- C3 Si1 (space group P4̄m2), under biaxial strain of +4.5% in the (001) plane: DFT (PBEsol) static dielectric constant 8.9
- Al1 Ga1 O3 (space group R3̄), +1.5% biaxial (0001) strain at constant perpendicular cell length: HSE06@PBE computed electronic band gap 5.07 eV [measured: Al1 Ga1 O3 (alloy, R-3c): band gap = 6.45 eV (film, XPS energy-loss onset)]
- Au2 In3 Sb1 (space group R3m), under biaxial strain of +1% in the (0001) plane: DFT (PBEsol) a 4.681 angstrom, length of lattice vector c 22.89 angstrom, ρ_calc 9.866 g/cm^3, mean distance to the closest neighbouring atom 2.828 angstrom, shortest bond length from Au to its first coordination sphere 2.796 angstrom, longest Au bond length in the first coordination shell 2.949 angstrom
- InGaAsBi (space group Pmm2): DFT (PBE) volume per atom 31.5 Å3/atom